Within LDA, the (110) surface of Pt5Ni4Cu (P4/mmm) (7.6 Å film) is found to have a total magnetic moment per atom of 0.37 μB per atom.
Within GGA-PBEsol, a (100)-oriented surface of Pt2Pd2Ni5 (No. 12) (20.8 Å thick) is found to have a total magnetic moment per atom of 0.56 μB per atom.
A (010)-oriented surface of FeIr4Rh3 (No. 12) (6.7 Å thick) was studied in GGA-PBEsol, where its surface energy γ equals 3.05 J m⁻².
Zn replacing Ga in Ti10Ga6C (No. 162) (1/18 substitution) was studied in r²SCAN, where its unit-cell parameter a equals 7.584 angstrom, its c-axis length equals 5.289 angstrom, its ⟨d_NN⟩ (dopant site, 12-fold coordination) equals 2.832 angstrom and its atomic volume change ΔΩ/Ω_0 equals -0.038 %.
CdZn2S3 (No. 44) was studied in r²SCAN, where its unit-cell parameter a equals 3.899 angstrom, its lattice parameter b equals 11.77 angstrom and its c-axis length equals 5.576 angstrom.
A (101)-oriented surface of SrNi4Ga2 (No. 140) (5.2 Å thick) was studied in MACE-MPA-0 (machine-learned potential), where its surface energy γ equals 1.13 J m⁻².
Within optB88-vdW, a neutral vacant F site (next to 1 Al and 1 Mg) in Na2MgAlF7 weberite (simulation box of 44 atoms) (remark: doubtful: differences from other cells or methods may come from unequal k-meshes, smearings or other settings) is found to have a maximum local spin moment of 0.356 Bohr magnetons.
In the lab, PbS (Fm-3m) shows a shear modulus of 31.9 GPa (295 K, Voigt-Reuss-Hill average of measured elastic constants), a Young's modulus of 70.2 GPa (300 K, from measured sound speeds, ultrasonic pulse-echo), a C11 of 127 GPa (galena, single crystal, 298 K) and a C12 of 29.8 GPa (galena, single crystal, 298 K). Within rev-vdW-DF2, galena (lead monosulfide) is found to have a G_H of 30.98 GPa, a Young's modulus (Voigt–Reuss–Hill average) of 77.80 GPa, a c11 of 92.18 GPa, a c12 of 27.43 GPa, a c13 of 39.66 GPa and a c33 of 79.97 GPa.
Within SevenNet-l3i5 (machine-learned potential), Sc2CuAl (P4/mmm) is found to have a heat of formation of -0.39 eV atom⁻¹.
The (11-20) surface of Sr6Pt2Au (P-31m) (7.4 Å film) was studied in r²SCAN, where its work function Φ equals 2.55 eV.
A (11-20)-oriented surface of MnCuGa (No. 187) (6.1 Å thick) was studied in BEEF-vdW (remark: doubtful: it includes the strain energy of another functional's geometry), where its surface energy γ equals 1.30 J m⁻².
Within GGA-PBEsol, a (110) film of CoTi2Se4 (about 10 Å thick) is found to have a total magnetic moment per atom of 0.11 μB per atom.
Within GGA-PBEsol, a (001)-oriented surface of cerous sulfide (Ce2S3) (No. 62) (7.6 Å thick) is found to have a surface energy γ of 1.13 J m⁻².
Within HSE06@PBE, an atomically thin sheet of Hg4TeSO8 (No. 3) (1L nanosheet) is found to have a theoretical bandgap energy of 3.72 eV.
Sr substituting for Ca in CaPdO3 (P6322) (1 in 6) was studied in DSH, where its theoretical max. energy gap near E_F equals 4.572 eV and its theoretical occupied-unoccupied gap equals 4.572 eV.
A (010)-oriented surface of arsenopyrite-type FeAsTe (12.1 Å thick) was studied in GGA-PBEsol, where its ionization potential (IP) equals 5.03 eV.
A (100)-oriented surface of PdZn3 (No. 139) (9.2 Å thick) was studied in WC, where its theoretical bandgap energy equals 0.00 eV.
La3Pd2CuAl3 (No. 189) was studied in SOGGA (remark: doubtful: it includes the strain energy of another functional's geometry), where its heat of formation equals -0.62 eV atom⁻¹.
Within LDA, B substituting for N (next to 4 Ti and 2 Zr) in ZrTi3N4 (I4/mmm) (1 in 16) (remark: doubtful: it includes the strain energy of another functional's geometry) is found to have a ΔE_sub of 3.44 eV.
Within r2SCAN+SOC, a (110)-oriented surface of YZr4Ru5 (No. 123) (9.2 Å thick) is found to have a theoretical bandgap energy of 0.00 eV.
Fe substituting for Mo in Mo4MnB2Si (Fmmm) (1 in 16) was studied in GGA-PBEsol (remark: not the ground state), where its unit-cell parameter a equals 8.288 angstrom, its lattice parameter b equals 8.238 angstrom, its c-axis length equals 10.99 angstrom, its ⟨d_NN⟩ (dopant site, 3-fold coordination) equals 2.176 angstrom and its atomic volume change ΔΩ/Ω_0 equals -1.094 %.
Within WC, an atomically thin sheet of VPtSe4 (remark: doubtful) is found to have an ionization potential (IP) of 4.88 eV.
Pb5S4Se (No. 87) was studied in SCAN+rVV10, where its hole effective mass (harmonic mean over directions) equals 0.140 m₀.
Within OFR2, a (010)-oriented surface of UCuO4 (No. 14) (9.9 Å thick) is found to have a work function Φ of 5.93 eV.